Crystal & Space group & Method & Volume [Å³/atom] & observed \\
\hline
Y₄ZrRu₂N & C2/c & r2SCAN meta-GGA & 21.2 & - \\
Sc₃B₄O & P-6m2 & r2SCAN meta-GGA & 10.4 & - \\
Al₂WSiON₄ & P3m1 & r2SCAN meta-GGA & 10.5 & - \\
beryllia (BeO) & Fm-3m & HSE06 hybrid DFT & 5.9 & BeO (P63mc): volume 6.90 Å³/atom (diffraction) \\
Cs2In2TeS3 & Cm & r2SCAN+rVV10 & 35.7 & - \\
MgBeSn₂P₄ & I-4 & r2SCAN meta-GGA & 22.3 & - \\
CoBO₃ & R-3c & r2SCAN+U & 7.8 & - \\
Cr₂TiV₂O₁₀ & Pm & r2SCAN+U & 11.2 & - \\
K2ZnAlAs2Cl & I-4m2 & r2SCANh & 25.2 & - \\
tripotassium vanadate (K₃VO₄) & Pnma & r2SCAN+rVV10 & 17.8 & K3VO4 (I-42m): volume 17.82 Å³/atom (diffraction) \\
AlTi₄Si₂N₈ & P6₃mc & r2SCAN meta-GGA & 10.0 & - \\
TlPb₆BiNiSi₆O₂₁ & R-3 & r2SCAN meta-GGA & 14.8 & - \\
Ta6GeSb & Pm-3 & r2SCAN meta-GGA & 17.7 & - \\
Nb₄As₃Se & P-6m2 & r2SCAN+rVV10 & 17.5 & - \\
Ba₂TlBi₂ & Immm & r2SCAN meta-GGA & 40.0 & - \\
Rb₂Mg₃Te₄ & Pm & r2SCAN+rVV10 & 35.6 & - \\
TiSn₃O₈ & Immm & r2SCAN meta-GGA & 11.7 & - \\
Os₃PtCu & P-3m1 & r2SCAN meta-GGA & 13.9 & - \\
Ta2NbC2N & P63/mmc & r2SCAN meta-GGA & 11.0 & - \\
zinc dibromide (ZnBr₂) & Ibam & HSE06+D3 & 30.0 & ZnBr2 (I41/acd): volume 29.42 Å³/atom (diffraction) \\
ScMg₈N₂ & P-3m1 & r2SCAN meta-GGA & 18.4 & - \\
lanthanum tristannide (LaSn₃) & Cmcm & r2SCAN meta-GGA & 29.6 & LaSn3 (Pm-3m): volume 27.17 Å³/atom (diffraction) \\
Fe₄CoNi₅ & P4/m & r2SCAN meta-GGA & 11.0 & - \\
K(BF₄)Xe₂ & I-4 & r2SCAN+rVV10 & 28.9 & - \\
Mo₃Tc₄RuAl₂ & P4/mmm & DFT (PBEsol) & 14.3 & - \\
LiSi₁₁B₆ & Cmce & r2SCAN meta-GGA & 15.2 & - \\
CsLiGa2S2Cl4 & P1 & HSEsol & 26.4 & - \\
Na₇Cr₄O₈ & P-3m1 & r2SCAN meta-GGA & 12.7 & - \\
MgMoSeO₆ & P2₁2₁2 & r2SCAN+rVV10 & 12.3 & - \\
Ti3Be2Ge2 & Immm & r2SCAN meta-GGA & 13.9 & - \\
PbZnO₂ & Pnma & HSE06 hybrid DFT & 17.0 & - \\
vanadium(V) oxide (V₂O₅) & P4/n & r2SCAN+U+rVV10 & 12.1 & V2O5 (Pmmn): volume 12.80 Å³/atom (292 K, diffraction) \\